DFT results

CaCoSi2O6 (C2/c) by r2SCAN+rVV10 -> maximum magnetic moment on an individual atom 2.58 Bohr magnetons, spontaneous magnetization 0.00 T, energy change from FM to the most stable non-FM ordering -3 meV per magnetic atom; vs measured: ordered moment = 3.3 μB (for Co, give or take 0.15, by neutron diffraction, on a powder)
zinc blende MnAs by r2SCAN -> volumetric mass density 4.61 g/cm³, energy relative to the most stable decomposition products 282 meV atom⁻¹, cohesive energy (E_coh) 3.21 eV/atom, density of states at the Fermi level 0.35 per eV per atom; vs measured: MnAs (phase not stated): density = 6.18 g/cm³ (hexagonal)
SmI2Br (C2/m) by r2SCAN+rVV10 (remark: 4f moments left out) -> total magnetic moment per atom 0.00 μB/atom
VP2O7 (P2_1/c) by PBE+U -> E_form -2.45 eV/atom
SrZn2As2 (P-3m1) by PBE -> total magnetic moment per atom 0.00 μB/atom
TlInI2 (Amm2) by a fit to the RPA's screening (on r2SCAN's bands) -> screening parameter 1.13 Å⁻¹
WO3 (P4/nmm) by r2SCAN+rVV10 -> E_form -2.31 eV/atom; vs measured: WO3 (P21/c): formation enthalpy = -201.45 kcal/mol, or -2.1839 eV/atom (298 K, yellow form)
YNiGa4 (Cmcm) by r2SCAN -> total magnetic moment per atom 0.00 μB/atom